Formula & Symmetry & Case & Theory & Remark & Result & measured \\
\hline
calcium manganese pyrophosphate (CaMnP2O7) & P-1 & Cl atom occupying an O lattice site (site 7 of 7), 1 out of 28 & HISS & doubtful & calculated largest gap near E$_{F}$ 3.339 eV & - \\
tetragonal Sc$_{2}$MoO$_{6}$ & P4$_{2}$/mnm, no. 136 & - & HSE06 & - & calculated largest gap near E$_{F}$ 3.075 eV; calculated E$_{gap}$ (HOMO-LUMO) 3.075 eV & - \\
trigonal Sc$_{2}$GeSb$_{2}$Te$_{7}$ & P-3m1, no. 164 & Se replacing Te (next to 3 Sc), 1 of 21 replaced & LDA & - & calculated largest gap near E$_{F}$ 0.280 eV; calculated E$_{gap}$ (HOMO-LUMO) 0.280 eV & - \\
SrHI & - & Se replacing I in a sheet, 1 of 8 replaced & HISS & - & calculated largest gap near E$_{F}$ 3.078 eV; calculated E$_{gap}$ (HOMO-LUMO) 2.155 eV; net μ$_{spin}$ per cell 1 μ_B; maximum local spin moment 0.744 μ_B & - \\
monoclinic KAgCl$_{3}$ & C2/c, no. 15 & neutral Ag vacancy defect, simulation box of 30 atoms & r²SCAN & - & calculated largest gap near E$_{F}$ 3.607 eV; calculated E$_{gap}$ (HOMO-LUMO) 0.000 eV & - \\
RbPb2Br5 & I4/mcm & neutral Pb vacancy, 32-atom cell & PBEsol+D3(BJ) & - & calculated largest gap near E$_{F}$ 1.440 eV; calculated E$_{gap}$ (HOMO-LUMO) 1.440 eV & undoped RbPb2Br5 (tetragonal layered, I4/mcm): optical gap 3.51 eV (powder, optical absorption spectroscopy) \\
tetragonal Ra$_{2}$ScCuO$_{4}$ & P4/mmm, no. 123 & - & DSH & - & calculated largest gap near E$_{F}$ 4.888 eV; calculated E$_{gap}$ (HOMO-LUMO) 4.888 eV & - \\
juangodoyite Na$_{2}$CuC$_{2}$O$_{6}$ & P2$_{1}$/c, no. 14 & - & DSH & doubtful & calculated largest gap near E$_{F}$ 8.087 eV & - \\
tetragonal zircon BiVO$_{4}$ & I4$_{1}$/amd, no. 141 & P replacing vanadium, x_P = 12.5% & HSE06 & - & calculated largest gap near E$_{F}$ 4.103 eV; calculated E$_{gap}$ (HOMO-LUMO) 4.103 eV & - \\
monoclinic La$_{2}$TaNbO$_{8}$ & C2, no. 5 & neutral O vacancy defect (site 2 of 4), simulation box of 24 atoms & GW (G₀W₀@PBEsol) & - & calculated largest gap near E$_{F}$ 2.694 eV; calculated E$_{gap}$ (HOMO-LUMO) 2.148 eV & - \\
monoclinic Mg$_{3}$Zn$_{3}$S$_{4}$Se$_{2}$ & Cm, no. 8 & neutral S vacancy defect (site 2 of 4), simulation box of 36 atoms & HSE06 & - & calculated largest gap near E$_{F}$ 2.118 eV; calculated E$_{gap}$ (HOMO-LUMO) 2.118 eV & - \\
orthorhombic TiVO$_{4}$ & Pmc2$_{1}$, no. 26 & Fe replacing vanadium, 1 of 4 replaced & HSE06 & - & calculated largest gap near E$_{F}$ 1.961 eV; calculated E$_{gap}$ (HOMO-LUMO) 1.961 eV; net μ$_{spin}$ per cell 7 μ_B; maximum local spin moment 4.039 μ_B & - \\
rhombohedral LiNbO$_{3}$ & R3c, no. 161 & Te replacing Li, 1 of 8 replaced & HSE06 & - & calculated largest gap near E$_{F}$ 2.890 eV; calculated E$_{gap}$ (HOMO-LUMO) 0.000 eV & undoped LiNbO3 (trigonal, R3c): band gap 4.2 eV (single crystal) \\
monoclinic ordered Ge$_{0.75}$Si$_{0.25}$ & P2$_{1}$/m, no. 11 & P replacing Ge (site 1 of 3), 1 of 48 replaced & HSE06 & - & calculated largest gap near E$_{F}$ 0.434 eV; calculated E$_{gap}$ (HOMO-LUMO) 0.000 eV & - \\
InAl3N4 & P21 & C substituting for N (site 1 of 4), 1 in 16 & HISS & doubtful & calculated largest gap near E$_{F}$ 2.383 eV & - \\
trigonal Mg$_{3}$Zn$_{5}$S$_{7}$Se & P3m1, no. 156 & neutral Mg-on-Zn antisite (site 1 of 5), simulation box of 48 atoms & WC & - & calculated largest gap near E$_{F}$ 1.981 eV; calculated E$_{gap}$ (HOMO-LUMO) 1.981 eV & - \\